Calculations on ordered W0.25Mo0.75C (space group Pmm2) (+2.4% biaxial strain in the (001) plane) with PBE yield a density of states N(E) averaged over approximately EF ± 0.2 eV of 0.205 states/eV per atom, a ΔE vs. the undeformed cell of 28.17 meV per atom and an average in-plane normal stress (+ tensile, − compressive) of 17.38 GPa.
With PBE, we obtain for CdSnSb2 (space group R3m) (-4.5% biaxial strain in the (0001) plane) a density of states N(E) averaged over approximately EF ± 0.2 eV of 0.261 states/eV per atom, a mean magnitude of the group velocity on the Fermi surface of 5.342 10⁵ m/s, a ΔE vs. the undeformed cell of 36.56 meV per atom and an average in-plane normal stress (+ tensile, − compressive) of -3.581 GPa.
With PBE, we obtain for Li2VTe2 (space group P-4m2) a density of states N(E) averaged over approximately EF ± 0.2 eV of 0.493 states/eV per atom, a spin polarization near the Fermi level of 99.99 % and a largest local magnetic moment (spin contribution) of 2.451 μ_B.
Calculations on SrNi2Ag3 (space group P6/mmm) (+1% biaxial strain in the (0001) plane) with LDA (remark: doubtful) yield a density of states N(E) averaged over approximately EF ± 0.2 eV of 0.569 states/eV per atom.
Calculations on Ni (space group Fm-3m) with PBEsol yield a density of states N(E) averaged over approximately EF ± 0.2 eV of 1.722 states/eV per atom, a mean magnitude of the group velocity on the Fermi surface of 2.776 10⁵ m/s, a spin polarization near the Fermi level of -79.22 % and a largest local magnetic moment (spin contribution) of 0.658 μ_B. In the lab, Ni (Fm-3m) shows an ordered moment of 0.62 μB (for Ni, neutron scattering).
Calculations on RuNiSi4 (space group R-3m) with PBEsol yield a density of states N(E) averaged over approximately EF ± 0.2 eV of 0.348 states/eV per atom.
With PBE, we obtain for RuCuAl2 (space group Cmme) a density of states N(E) averaged over approximately EF ± 0.2 eV of 0.482 states/eV per atom.
With r²SCAN, we obtain for CeRu2Si2 (space group I4/mmm) (-0.5% biaxial strain in the (001) plane) (remark: doubtful) a density of states N(E) averaged over approximately EF ± 0.2 eV of 1.070 states/eV per atom.
With PBEsol, we obtain for rock-salt AlSb (space group Fm-3m) a density of states N(E) averaged over approximately EF ± 0.2 eV of 0.566 states/eV per atom and a mean magnitude of the group velocity on the Fermi surface of 8.941 10⁵ m/s.
Calculations on Ge7C (space group P-43m) with LDA yield a density of states N(E) averaged over approximately EF ± 0.2 eV of 0.100 states/eV per atom.
With TPSS, we obtain for Sr2BiTaO6 (space group P4/mmm) (remark: doubtful) a density of states N(E) averaged over approximately EF ± 0.2 eV of 0.105 states/eV per atom.
Calculations on Ta2HfNbV2C4 (space group Pm) with PBE yield a density of states N(E) averaged over approximately EF ± 0.2 eV of 0.277 states/eV per atom.
Calculations on RbP3C5 (space group Amm2) with PBE yield a density of states N(E) averaged over approximately EF ± 0.2 eV of 0.098 states/eV per atom.
With PBE, we obtain for Ir2CoAl (space group P3m1) a density of states N(E) averaged over approximately EF ± 0.2 eV of 1.111 states/eV per atom, a mean magnitude of the group velocity on the Fermi surface of 2.709 10⁵ m/s, a spin polarization near the Fermi level of -7.64 % and a largest local magnetic moment (spin contribution) of 1.079 μ_B.
Calculations on SrTaNb2O6 (space group Amm2) (-3% biaxial strain in the (100) plane) with PBEsol yield a density of states N(E) averaged over approximately EF ± 0.2 eV of 0.411 states/eV per atom.
With r²SCAN, we obtain for rock-salt InAs (space group Fm-3m) a density of states N(E) averaged over approximately EF ± 0.2 eV of 0.538 states/eV per atom, a mean magnitude of the group velocity on the Fermi surface of 7.989 10⁵ m/s and a total energy per atom referenced to the wurtzite (B4) structure of 226.3 meV per atom.
With PBE, we obtain for TaWC2 (space group R-3m) a density of states N(E) averaged over approximately EF ± 0.2 eV of 0.388 states/eV per atom and a mean magnitude of the group velocity on the Fermi surface of 7.310 10⁵ m/s.
With PBE, we obtain for ordered In0.8Ga0.2P0.2As0.8 (space group I4mm) (+2.25% biaxial strain in the (001) plane, other dimensions held) a density of states N(E) averaged over approximately EF ± 0.2 eV of 0.610 states/eV per atom, a ΔE vs. the undeformed cell of 10.11 meV per atom and an average in-plane normal stress (+ tensile, − compressive) of 2.965 GPa.
Calculations on FePd (space group Pm-3m) with PBE (remark: not the ground state) yield a density of states N(E) averaged over approximately EF ± 0.2 eV of 1.459 states/eV per atom, a spin polarization near the Fermi level of -84.04 % and a largest local magnetic moment (spin contribution) of 3.154 μ_B. Measurements on FePd (CuAu (L1_0) type, ordered, P4/mmm) find an ordered moment of 2.9 μB (for Fe, extrapolated to 0 K, neutron diffraction and magnetization).
Calculations on CuAl7 (space group Pmmm) with r²SCAN yield a density of states N(E) averaged over approximately EF ± 0.2 eV of 0.369 states/eV per atom.
With PBE, we obtain for ordered In1.5Al0.5NAs (space group Cmm2) a density of states N(E) averaged over approximately EF ± 0.2 eV of 0.182 states/eV per atom.
With WC, we obtain for Ti6IrCu (space group Pm-3) a density of states N(E) averaged over approximately EF ± 0.2 eV of 1.340 states/eV per atom.
Calculations on LaAu (space group Cmcm) (at 2 GPa) with r²SCAN yield a density of states N(E) averaged over approximately EF ± 0.2 eV of 0.646 states/eV per atom and a mean magnitude of the group velocity on the Fermi surface of 4.888 10⁵ m/s.
Calculations on TaVS5 (space group I4mm) with r²SCAN yield a density of states N(E) averaged over approximately EF ± 0.2 eV of 0.541 states/eV per atom.
Calculations on TiReSi (space group P-62m) (+1% uniaxial strain along [0001]) with optB88-vdW yield a density of states N(E) averaged over approximately EF ± 0.2 eV of 0.253 states/eV per atom, a ΔE vs. the undeformed cell of 1.120 meV per atom and a uniaxial tensile stress (negative in compression) of 2.513 GPa.
Calculations on BaIn2Al2 (space group Imm2) (+2.4% biaxial strain in the (001) plane) with PBEsol yield a density of states N(E) averaged over approximately EF ± 0.2 eV of 0.324 states/eV per atom, a ΔE vs. the undeformed cell of 6.833 meV per atom and an average in-plane normal stress (+ tensile, − compressive) of 1.574 GPa.
Calculations on AlB2-type ScB2 (-1% uniaxial strain along [1-100]) with r²SCAN yield a density of states N(E) averaged over approximately EF ± 0.2 eV of 0.282 states/eV per atom, a mean magnitude of the group velocity on the Fermi surface of 6.329 10⁵ m/s, a ΔE vs. the undeformed cell of 1.683 meV per atom and a uniaxial tensile stress (negative in compression) of -5.155 GPa.
With AM05, we obtain for MoPtMn2 (space group F-43m) a density of states N(E) averaged over approximately EF ± 0.2 eV of 1.141 states/eV per atom, a mean magnitude of the group velocity on the Fermi surface of 2.412 10⁵ m/s, a spin polarization near the Fermi level of -9.95 % and a largest local magnetic moment (spin contribution) of 3.119 μ_B.
With r²SCAN, we obtain for Pb2TiTaO6 (space group P4/mmm) a density of states N(E) averaged over approximately EF ± 0.2 eV of 0.289 states/eV per atom.
With optB88-vdW, we obtain for Ti2NbN3 (space group I4/mmm) (+2.25% biaxial strain in the (001) plane, other dimensions held) a density of states N(E) averaged over approximately EF ± 0.2 eV of 0.478 states/eV per atom.
Calculations on cubic perovskite PbGeO3 with RPBE (remark: doubtful) yield a density of states N(E) averaged over approximately EF ± 0.2 eV of 0.020 states/eV per atom.
With r²SCAN, we obtain for Nb3MoCrN5 (space group P3m1) a density of states N(E) averaged over approximately EF ± 0.2 eV of 0.427 states/eV per atom.